Calculated properties

Calculations on BaLa2ZnO5 (I4/mcm, no. 140) with r²SCAN+D3 yield an electronic part of the relative permittivity (εel) of 4.46.

In experiments on Ba5Ta4O15 (P-3m1), a = 5.776, c = 11.82 Å (diffraction). Calculations on Ba5Ta4O15 (P-3m1, no. 164) with DFT-HSE06 yield a lattice parameter along the a axis of 5.785 Å and a lattice constant c of 11.854 Å.

With DFT (LDA), we obtain for half-Heusler ErPdBi a K0 of 101 GPa.

With vdW-DF3-opt2, we obtain for C40 tantalum disilicide (P6_422, no. 181) a magnetic moment per atom of 0.00 μB/atom.